| compound | symmetry | case | theory | remark | result | observed |
|---|---|---|---|---|---|---|
| Gd3BWO9 | P6_3 | - | PBE+U | - | net magnetic moment μ 1.50 μB/atom | - |
| HfWTi2O8 | Cmmm | -1% uniaxial strain along [100] | r2SCAN | - | D(E) averaged from about 0.4 eV below to about 0.4 eV above EF 0.313 states/eV per atom; electron spin polarization in an energy window around EF 71.52 %; largest atomic spin magnetic moment 0.581 μ_B; energy relative to the unstrained structure 1.654 meV atom⁻¹; uniaxial tensile stress (negative in compression) -4.865 GPa | - |
| ScIn2GaO6 | R3 | +2% biaxial strain in the (0001) plane, other dimensions held | MACE-MPA-0 (machine-learned potential) | - | energy relative to the unstrained structure 11.87 meV atom⁻¹; average in-plane stress (tensile positive) 7.548 GPa | - |
| SnGeO2 | Cmc21 | at 4.5 GPa | optB88-vdW | - | average volume per atom 15.3 Å3/atom | - |
| β-tin silicon | I4_1/amd | - | rev-vdW-DF2 | - | D(E) averaged from about 0.2 eV below to about 0.2 eV above EF 0.354 states/eV per atom; mean Fermi speed 12.49 10⁵ m/s | - |
| Hg2SSe | P-4m2 | +1% uniaxial strain along [001] | PET-MAD-S 1.6 (machine-learned potential) | - | frequency of the lowest Γ-point optical mode (negative values denote imaginary frequencies) 23.46 cm⁻¹ | - |
| GaAl2N3 | Cm | Cm order with 44% unlike pairs | r2SCAN | - | average volume per atom 10.7 Å3/atom | - |
| InGaAl2Se6 | Cm | - | PBE | - | harmonic mean of the directional hole effective masses 0.743 mₑ | - |
| In3GaTe4 | I422 | -2.4% uniaxial strain along [001] | PBE | - | energy relative to the unstrained structure 3.051 meV atom⁻¹; uniaxial tensile stress (negative in compression) -1.203 GPa | - |
| In2GaAl2As5 | Imm2 | - | PET-OMat-S (machine-learned potential) | without LO-TO splitting | highest optical phonon frequency at Γ 341 cm⁻¹ | - |
| BaSrTiSnO6 | Pmmm | at 2.5 GPa | PBE | - | frequency of the lowest Γ-point optical mode (negative values denote imaginary frequencies) -238.8 cm⁻¹ | - |
| Hf5Nb3 | Pm | at 20 GPa | LDA | - | unit cell dimension a 5.208 Å; unit-cell parameter b 2.771 Å; unit-cell edge length c 9.554 Å; ρ 14.10 g/cm3; mean nearest-neighbour (NN) spacing 2.700 Å; shortest Hf–X distance (X in the first shell) 2.670 Å | - |
| Sc4AlN5 | Immm | +3% biaxial strain in the (001) plane | r2SCAN | - | average volume per atom 11.3 Å3/atom | - |
| LiTaF3 | R-3 | - | MS2 | doubtful: it includes the strain energy of another functional's geometry | formation enthalpy -2.30 eV atom⁻¹ | - |
| zinc silicon nitride | R-3m | - | PBEsol | - | elastic modulus C13 102.7 GPa; elastic modulus C33 500.0 GPa; elastic modulus C44 65.51 GPa; ν_VRH 0.284; polycrystalline longitudinal elastic wave velocity vl 8.442 km s⁻¹; polycrystalline transverse sound velocity 4.638 km s⁻¹ | - |
| rock-salt SnSb | Fm-3m | -0.5% uniaxial strain along [001] | LDA | - | average volume per atom 27.4 Å3/atom | unstrained SnSb (Fm-3m): volume = 28.79 Å³/atom (diffraction) |